rock-salt calcium sulfide (No. 225) was studied in PBEsol (remark: without LO-TO splitting), where its ω_max(Γ) equals 231 cm⁻¹. As measured, it has a highest zone-centre phonon of 229 cm⁻¹ (single crystal, infrared reflection).
Within LDA, PtGeO2 (R-3m) (remark: doubtful: it includes the strain energy of another functional's geometry) is found to have a formation enthalpy of -0.9 eV atom⁻¹.
fcc palladium was studied in MEAM (force field), where its mean atomic volume equals 15 Å³ per atom. Experimentally, it has a volume of 14.71 Å³/atom (diffraction).
Within PET-OMAD-S (machine-learned potential), MgCu2-type Ni2Sc is found to have a G_Hill of 69.98 GPa, a Hill-averaged Young's modulus of 180.9 GPa, a c11 of 216.2 GPa, a c12 of 110.3 GPa, a c44 of 84.34 GPa and a Hill-averaged Poisson ratio of 0.293.
sudburyite (palladium antimonide) (No. 194) (biaxially strained by +2% in the (0001) plane) was studied in PBEsol, where its mean atomic volume equals 21 Å³ per atom. In experiments on unstrained PdSb (P63/mmc), the volume is 20.10 Å³/atom (diffraction).
NaInO2 (sodium indate) (No. 166) (-0.75% axial strain in the [0001] direction) was studied in PBE+D4, where its mean atomic volume equals 13 Å³ per atom.
SnGeSSe (No. 160) was studied in HSE06, where its computed band gap E_g equals 0.4 eV.
CdO (Fm-3m) (+2.4% uniaxial strain along [111], other dimensions held) was studied in r²SCAN, where its E_strain equals 5.026 meV/atom, its σ (uniaxial, tension positive) equals 5.093 GPa and its density of states N(E) averaged over approximately E_F ± 0.2 eV equals 0.014 states/eV per atom.
Within PBEsol, RhS2 (rhodium disulfide) (No. 136) is found to have a density ρ of 5.390 g/cm³, a mean nearest-neighbour distance of 2.306 Å, a unit cell dimension a of 5.293 Å, a cell length c of 3.673 Å and an avg. NN distance at the S site (3 neighbors) of 2.323 Å.
rhombohedral aluminum carbide (+2.4% strain along [0001], no Poisson relaxation) was studied in PBE, where its computed band gap E_g equals 1.3 eV. Measurements on unstrained Al4C3 (R-3m) find a band gap of 3.0 eV (approximate value).
wurtzite MgS (P63mc) was studied in PBEsol, where its mean atomic volume equals 23 Å³ per atom. Measurements on MgS (Fm-3m) find a volume of 17.61 Å³/atom (diffraction).
CaAs2O6 (No. 162) (at the lattice parameters of CaSb2O6) was studied in HSE06@PBE, where its computed smallest valence-to-conduction band gap at the same k-point equals 3.187 eV.
Within PBEsol, ordered Zn0.75Hg0.25Te (No. 215) is found to have an incompressibility of 49 GPa.
fluorite-type In2Au (at a pressure of 1 GPa) was studied in PBEsol (remark: without LO-TO splitting), where its ω_max(Γ) equals 125 cm⁻¹.
ordered Ga0.5Al0.5N (No. 166) (+1.6% axial strain in the [0001] direction) was studied in PBEsol on HSE06 bands+SOC, where its isotropically averaged electron mobility μ_e at 300 K equals 514.4 cm2/V·s, its longitudinal electron mobility (parallel to stress, 300 K) equals 587.5 cm2/V·s, its mean transverse electron mobility (⊥ to the loading axis, 300 K) equals 477.9 cm2/V·s, its directionally averaged hole mobility at 300 K equals 37.52 cm2/V·s, its hole mobility parallel to the applied stress at 300 K equals 12.23 cm2/V·s and its mean hole mobility transverse to the applied stress at 300 K equals 50.16 cm2/V·s. When Ga0.5Al0.5N (alloy, P63mc) is measured, the electron mobility is 74 cm²/(V s) (film, 4.4e+18 carriers per cm³, n-type, Si-In co-doped). When Ga0.5Al0.5N (alloy, wurtzite, P63mc) is measured, the hole mobility is 2.7 cm²/(V s) (film, 2.2e+17 carriers per cm³, p-type, Mg-doped, on AlN/sapphire template).
zinc-blende cadmium telluride (No. 216) (at a pressure of 2 GPa) was studied in PBEsol, where its mean atomic volume equals 33 Å³ per atom. In experiments on CdTe (F-43m) at ambient pressure, the volume is 34.01 Å³/atom (diffraction).
Within PET-MAD-S 1.6+D3(BJ) (machine-learned potential), CdGeN2 (cadmium germanium nitride) (No. 166) is found to have a formation enthalpy of 0.2 eV atom⁻¹.
Within PBEsol, InAgLi2 (No. 216) is found to have a density of states N(E) averaged over approximately E_F ± 0.2 eV of 0.316 states/eV per atom, a mean Fermi velocity ⟨v_F⟩ of 10.50 10⁵ m/s, a G_Hill of 22.04 GPa, a Hill-averaged Young's modulus of 58.08 GPa, a c11 of 63.73 GPa and a c12 of 47.85 GPa.
rutile tin dioxide (No. 136) (biaxially strained by -1.5% in the (001) plane) was studied in r²SCAN+D3(BJ), where its mean atomic volume equals 12 Å³ per atom. Experiment gives unstrained SnO2 (P42/mnm) a volume of 11.92 Å³/atom (diffraction).
Zn3Hf (No. 225) was studied in PET-OMat-S (machine-learned potential), where its mean atomic volume equals 16 Å³ per atom.
Within rSCAN, alpha-aluminum is found to have a mean atomic volume of 16 Å³ per atom. When it is measured, the volume is 16.41 Å³/atom (diffraction).
ordered Cd0.5Hg0.5S (No. 8) was studied in PET-OMAD-S (machine-learned potential), where its formation enthalpy equals -0.4 eV atom⁻¹.
β-lithium antimonide was studied in HSE06@PBE, where its computed band gap E_g equals 1.2 eV. In experiments on it, the band gap is 1.25 eV (β).
Within GFN1-xTB (tight binding), α-germanium is found to have a mean atomic volume of 24 Å³ per atom. Measurements on Ge (Fd-3m) find a volume of 22.64 Å³/atom (298 K, diffraction).